Calculated properties

At the PBEsol+DMFT level, Mg3NiO4 [Pm-3m] (+3% [110] uniaxial strain, lateral dimensions fixed) shows a theoretical band gap of 4.69 eV. According to LDA, TiSnS2Se2 [Pm] (at 6 GPa) has a volume of 19.2 Å³/atom. According to r²SCAN, In2Ga3Sb5 [I-4m2] has a lowest optical phonon at the zone centre (negative if imaginary) of 36.32 cm⁻¹. According to HSE, MgCdHg3S5 [R3m] (remark: without LO-TO splitting) has a highest zone-center phonon of 362 cm-1. At the GGA-PBEsol level, Sc2GaAlN4 [P4/mmm] shows a formation energy of -1.33 eV/atom. According to r²SCAN+D3(BJ), Sn3ZnO4 [Amm2] (-2% biaxial strain in the (001) plane) has a volume of 16.6 Å³/atom. According to GLLB-SC, Y2O2Se (yttrium oxyselenide) [P-3m1] ((0001) biaxial strain, ε = +2.4%) has a theoretical band gap of 4.51 eV. According to r²SCAN+rVV10, ZnTl2SnP4 [I-42m] (remark: doubtful: the gap is so narrow that the bands may be inverted) has an electron effective mass of 0.02 m_e. At the HSE level, MoV2C2 [R-3m] (in the ZrV2C2 lattice) shows a theoretical band gap of 0.00 eV. According to PBEsol+DMFT, MoTa2W3 [Cmm2] has a largest lasting moment of a d shell in the paramagnet of 0.000 μB, a largest instantaneous moment of a d shell of 1.737 μB and a mass enhancement of the quasiparticles of 1.017. At the GGA-PBEsol level, Zr5Zn [P-62m] (strained +2.25% in shear between [1-100] and [11-20]) (remark: without LO-TO splitting) shows a highest zone-center phonon of 190 cm-1. According to LDA, PbGeTe4 [I422] ((001) biaxial strain, ε = +1%) has a lowest optical phonon at the zone centre (negative if imaginary) of -94.56 cm⁻¹. According to LDA, Au2PdSn [I-4m2] has a volume of 17.2 Å³/atom. At the HSE level, Ca5NbO6 [C2/m] shows a formation energy of -2.62 eV/atom. According to HISS, SrRhFeB2 [I-4m2] (remark: doubtful: a missing or small moment may come from starting with too little spin, or none) has a density of states within about 0.2 eV of the Fermi level of 0.143 states/eV per atom. According to HISS, MgGa2GeN4 [Pmm2] has a theoretical band gap of 3.27 eV. Experimentally, B (R-3m) has a volume of 7.32 Å³/atom (diffraction). At the rMS-RPBEl level, alpha-B [R-3m] shows a volume of 7.3 Å³/atom. At the HISS level, V7W [I4/mmm] shows a volume of 13.3 Å³/atom. According to PBEsol+DMFT, V3Au5 [Amm2] has a largest lasting moment of a d shell in the paramagnet of 2.654 μB and a largest instantaneous moment of a d shell of 3.033 μB. According to HISS, Pd5Pt [P4/mmm] (remark: without LO-TO splitting) has a highest zone-center phonon of 219 cm-1. At the TM level, PtPd [P-6m2] shows a density of states within about 0.2 eV of the Fermi level of 1.961 states/eV per atom and a mean Fermi velocity of 2.910 10⁵ m/s. According to SevenNet-0 (machine-learned potential), SnSiC [P-3m1] (+3% uniaxial strain along [1-100]) has a lowest optical phonon at the zone centre (negative if imaginary) of 54.14 cm⁻¹. At the GGA-PBEsol level, K2TeBr4 [I4/mmm] shows a volume of 35.1 Å³/atom. At the GGA-PBEsol level, SrMgZn2Ge2 [P-3m1] (-2.4% biaxial strain in the (0001) plane, other dimensions held) shows a density of states within about 0.2 eV of the Fermi level of 0.172 states/eV per atom and a mean in-plane stress, positive in tension of -4.876 GPa.